compound & space group & theory & result & experiment \\
\hline
Mn1 O6 Ti2 & P21/c, No. 14 & DFT-HSE06 & calculated least direct gap 2.37 eV & - \\
RbCuTe & P63/mmc & DFT-HSE06 & calculated least direct gap 1.60 eV; calculated band gap with spin-orbit coupling 1.42 eV & - \\
Pb3ZrO8 & P2 & DFT-HSE06 & calculated least direct gap 2.10 eV; calculated band gap with spin-orbit coupling 2.02 eV; density 8.81 g/cm³; energy above competing phases 31 meV/atom & - \\
Lu1 Na1 Te2 & R-3m, No. 166 & DFT-HSE06 & calculated least direct gap 3.22 eV; calculated band gap with spin-orbit coupling 1.54 eV & - \\
I8 In6 Mg3 Sn1 Te6 & P3m1, No. 156 & DFT-HSE06 & calculated least direct gap 1.58 eV; calculated band gap with spin-orbit coupling 1.37 eV & - \\
F6 K2 Mg1 Nb2 O4 & Fmm2, No. 42 & DFT-HSE06 & calculated least direct gap 4.60 eV; calculated band gap with spin-orbit coupling 3.45 eV & - \\
Mg5Ta4O15 & P3c1 & DFT-HSE06 & calculated least direct gap 5.71 eV; density 6.98 g/cm³; energy above competing phases 22 meV/atom & - \\
Al3 Sb3 Te2 Zn2 & C2, No. 5 & DFT-r2SCAN & calculated least direct gap 1.85 eV & - \\
Ga3 In1 S3 Se1 & P63/mmc, No. 194 & DFT-HSE06 & calculated least direct gap 2.58 eV; calculated band gap with spin-orbit coupling 2.55 eV; density 3.92 g/cm³; energy above competing phases 28 meV/atom & - \\
monoclinic zirconium(IV) oxide & P21/c, No. 14 & DFT-r2SCAN & calculated least direct gap 4.18 eV & smallest direct gap = 5.3 eV (monoclinic, electron energy loss spectroscopy) \\
C6 Sc7 Y1 & R3, No. 146 & DFT-HSE06 & calculated least direct gap 0.99 eV; calculated band gap with spin-orbit coupling 0.99 eV & - \\
V2O5·3H2O & P1, No. 1 & DFT-HSE06 & calculated least direct gap 3.42 eV & - \\